Calculated properties

As<sub>2</sub>Se<sub>3</sub> (P2<sub>1</sub>/c)
functional: PBE+D3(BJ)
a-axis length: 4.056 Å
b-axis length: 9.677 Å
unit-cell parameter c: 12.81 Å
mass per unit volume: 5.368 g/cm3
mean nearest-neighbor separation: 2.441 Å
cell angle beta (conventional cell): 107.9 deg
experimental value: a = 4.3, b = 9.94, c = 12.906 Å (X-ray diffraction, on the paper's own axes), density = 4.85 g/cm³ (monoclinic, single crystal, 293 K)

Ge<sub>4</sub>Si<sub>3</sub>C (P3m1), neutral antisite germanium on the silicon sublattice (site 3 of 3), 32-site supercell
functional: PBE
near-Fermi-level density of states (DOS, window half-width ≈ 0.4 eV): 0.103 states/eV per atom

Sn<sub>2</sub>ZnO<sub>3</sub>(100) slab (C2/m), film thickness 4.4 Å
functional: r2SCAN
calculated E<sub>g</sub> (direct): 1.030 eV

wurtzite AlN (P63mc), (11-20) surface, 7.8 Å film
functional: AM05
E<sub>vac</sub> − E<sub>CBM</sub>: 2.84 eV
experimental value: AlN (wurtzite, P63mc): electron affinity = 1.9 eV (298 K)

In<sub>3</sub>GaAlP<sub>5</sub>(010) slab (Imm2), film thickness 8.1 Å
functional: r2SCAN
E<sub>vac</sub> − E<sub>CBM</sub>: 4.08 eV

In<sub>2</sub>SbBi, germanium incorporated on the bismuth sublattice (site 2 of 3) in a sheet, substituted fraction x = 1/6
functional: LDA
remark: doubtful: it includes the strain energy of another functional's geometry
substitution energy E<sub>sub</sub>: 0.67 eV

SnSi2C3 (Imm2), sheet, 2 layers
functional: rev-vdW-DF2
remark: doubtful
cleaving energy: 0.35 J/m²

TaNbS<sub>3</sub>Se (P3m1), bismuth incorporated on the tantalum sublattice, substituted fraction x = 1/4
functional: LDA
remark: doubtful: it includes the strain energy of another functional's geometry
substitution energy E<sub>sub</sub>: 4.55 eV